DFT results

Mn7Pd9 (I4/mmm), +1.2% (110) biaxial strain by GGA-PBEsol (remark: not the ground state) => average volume per atom 14.6 Å³/atom
spinel magnesium orthogermanate, under 5 GPa by r²SCAN => average volume per atom 9.7 Å³/atom [experimental value: Mg2GeO4 (Fd-3m) at ambient pressure: volume 10.01 Å³/atom (diffraction)]